formula & space group & case & functional & remark & result & experimental value \\
\hline
Mn$_2$Fe$_2$PdPt & P2/m, No. 10 & - & optPBE-vdW & not the ground state & density of states N(E) averaged over approximately E$_F$ ± 0.2 eV 0.930 states/eV per atom; spin polarization near E$_F$ -25.60 %; largest local magnetic moment (spin contribution) 3.390 μB & - \\
SrAu$_4$Sb & F$\bar{4}$3m, No. 216 & - & optB88-vdW & - & density of states N(E) averaged over approximately E$_F$ ± 0.2 eV 0.369 states/eV per atom & - \\
fluorite-type PtSn$_2$ & - & under biaxial strain of +2% in the (111) plane & r²SCAN & - & density of states N(E) averaged over approximately E$_F$ ± 0.2 eV 0.333 states/eV per atom; mean magnitude of the group velocity on the Fermi surface 8.990 10⁵ m/s; strain-induced change in total energy 7.685 meV per atom; avg. in-plane stress (+ = tension) 2.717 GPa & - \\
LaAuSb & P6$_3$mc, No. 186 & - & AM05 & - & density of states N(E) averaged over approximately E$_F$ ± 0.2 eV 0.709 states/eV per atom & - \\
barium antimonate (BaSb$_2$O$_6$) & P4/mmm, No. 123 & +2% biaxial (001) strain at constant perpendicular cell length & r²SCAN & - & density of states N(E) averaged over approximately E$_F$ ± 0.2 eV 0.233 states/eV per atom; strain-induced change in total energy 13.23 meV per atom; avg. in-plane stress (+ = tension) 7.022 GPa & - \\
LaTiPd$_2$ & P4/mmm, No. 123 & cell parameters taken from LaScPd$_2$ & HSE & - & density of states N(E) averaged over approximately E$_F$ ± 0.2 eV 0.747 states/eV per atom & - \\
tetracobalt nitride (Co$_4$N) & Pm$\bar{3}$m, No. 221 & uniaxially strained by -1% along [111] & WC & - & density of states N(E) averaged over approximately E$_F$ ± 0.2 eV 1.355 states/eV per atom; spin polarization near E$_F$ -79.62 %; largest local magnetic moment (spin contribution) 1.911 μB & Co4N (Pm-3m): ordered moment = 1.43 μB (film, for Co, 300 K, XMCD) \\
Ti$_3$Au & Cmcm, No. 63 & - & r²SCAN+SOC & - & density of states N(E) averaged over approximately E$_F$ ± 0.2 eV 0.883 states/eV per atom & - \\
Y$_3$Ru$_2$Au & P4/mmm, No. 123 & uniaxial strain ∥ [100]: +3%, transverse dimensions constant & r²SCAN-L & - & density of states N(E) averaged over approximately E$_F$ ± 0.2 eV 0.555 states/eV per atom; strain-induced change in total energy 9.776 meV per atom; uniaxial stress (tension positive) 5.049 GPa & - \\
NbRhCo$_4$ & F$\bar{4}$3m, No. 216 & - & LDA (VWN) & - & density of states N(E) averaged over approximately E$_F$ ± 0.2 eV 1.734 states/eV per atom; spin polarization near E$_F$ -55.87 %; largest local magnetic moment (spin contribution) 1.225 μB & - \\
CuRh2 & P-3m1 & - & GGA-PBEsol & - & density of states N(E) averaged over approximately E$_F$ ± 0.2 eV 1.154 states/eV per atom; mean magnitude of the group velocity on the Fermi surface 3.868 10⁵ m/s; polarization-averaged intraband plasma energy 7.033 eV; unscreened plasma energy in the basal plane 7.328 eV; bare c-axis plasma frequency ω$_p$,c 6.403 eV; mean ρ$_0$ × λ over crystal directions 5.616 10⁻¹⁶ Ω m² & - \\
A15 Ti$_3$Pd & - & - & GGA-PBEsol & doubtful: the average over energy may be far from the value at the Fermi level itself, and can even change the other way & density of states N(E) averaged over approximately E$_F$ ± 0.2 eV 1.318 states/eV per atom & - \\
BaAgSn$_3$ & I4mm, No. 107 & - & GGA-PBEsol & - & density of states N(E) averaged over approximately E$_F$ ± 0.2 eV 0.267 states/eV per atom & - \\
InAu$_2$Sb & Pmmm, No. 47 & - & PBEsol+SOC & doubtful & density of states N(E) averaged over approximately E$_F$ ± 0.2 eV 0.404 states/eV per atom & - \\
RuRh$_3$Al$_4$ & P4/mmm, No. 123 & - & r²SCAN & - & density of states N(E) averaged over approximately E$_F$ ± 0.2 eV 0.208 states/eV per atom & - \\
HfScAg8 & P4/m & - & GGA-PBEsol & - & density of states N(E) averaged over approximately E$_F$ ± 0.2 eV 0.231 states/eV per atom; polycrystalline shear modulus in the Voigt-Reuss-Hill approximation 46.29 GPa; Hill-averaged Young's modulus 123.5 GPa; C11 162.3 GPa; C12 94.16 GPa; C13 111.8 GPa & - \\
ordered HgGe$_{0.5}$Si$_{0.5}$Bi$_2$ & I$\bar{4}$, No. 82 & - & GGA-PBEsol & - & density of states N(E) averaged over approximately E$_F$ ± 0.2 eV 0.175 states/eV per atom & - \\
MgAg$_3$ & Pmmm, No. 47 & - & HSE & - & density of states N(E) averaged over approximately E$_F$ ± 0.2 eV 0.244 states/eV per atom; mean magnitude of the group velocity on the Fermi surface 12.07 10⁵ m/s & - \\
Zr4PdHg & P4/mmm & - & r²SCAN+rVV10 & - & density of states N(E) averaged over approximately E$_F$ ± 0.2 eV 0.722 states/eV per atom & - \\
HfZr2TiN4 & Pmm2 & - & HSE & - & density of states N(E) averaged over approximately E$_F$ ± 0.2 eV 0.291 states/eV per atom & - \\
AlB2-type ZrB2 & P6/mmm & - & DFT-LDA & - & density of states N(E) averaged over approximately E$_F$ ± 0.2 eV 0.101 states/eV per atom & - \\
Ti$_2$Ge & P$\bar{6}$2m, No. 189 & - & vdW-DF2 & - & density of states N(E) averaged over approximately E$_F$ ± 0.2 eV 0.712 states/eV per atom & - \\
Zr$_2$Te & P6$_3$/mmc, No. 194 & - & SCAN & - & density of states N(E) averaged over approximately E$_F$ ± 0.2 eV 0.430 states/eV per atom & - \\
Ni2CuAl & P4/mmm & - & DFT-LDA & - & density of states N(E) averaged over approximately E$_F$ ± 0.2 eV 0.242 states/eV per atom; mean magnitude of the group velocity on the Fermi surface 4.747 10⁵ m/s & - \\